According to HSE, cadmium gallate (CdGa2O4) (P-42m) has a computed energy band gap of 3.10 eV. In experiments on CdGa2O4 (Fd-3m), the band gap is 3.5 eV (powder, diffuse reflectance).

According to v2-sregTM, CuGaSnSe4 (I-4) has a computed energy band gap of 0.85 eV. In experiments on CuGaSnSe4 (tetragonal), the band gap is 1.42 eV.

According to r2SCAN0, Ru2As3P (Pm) (+2.4% biaxial strain in the (001) plane) has a computed energy band gap of 1.56 eV.

At the HSE level, Mg2Pb3GeSn2S8 (C2/m) shows a computed energy band gap of 0.39 eV.

At the HSE level, FeBiO4 (I4_1md) (remark: doubtful: a missing or small moment may come from starting with too little spin, or none) shows a computed energy band gap of 0.23 eV.

According to HSE12s, Y5HfN6 (C2/m) (at 15 GPa) has a computed energy band gap of 0.00 eV.

According to SCAN+rVV10, In2B3N5 (I-4m2) has a computed energy band gap of 0.85 eV.

At the r²SCAN level, HfTiSiGe (P2_1/m) ((001) in-plane biaxial strain of +0.8%) shows a computed energy band gap of 0.00 eV.

According to DD-RSH-CAM, Y6WO12 (R-3) (at 8 GPa) has a computed energy band gap of 5.43 eV.

According to HSE, AgCuAl2S4 (I-42m) has a computed energy band gap of 2.64 eV.

According to r²SCAN, Cu4Cd2HfSnS8 (Amm2) (+1.6% uniaxial strain along [100], other dimensions held) has a computed energy band gap of 0.64 eV.

According to HSE, strontium metaniobate (SrNb2O6) (Pbcn) has a computed energy band gap of 5.35 eV. Measurements on SrNb2O6 (P21/c) find a band gap of 4.18 eV (powder, UV-vis diffuse reflectance absorption edge).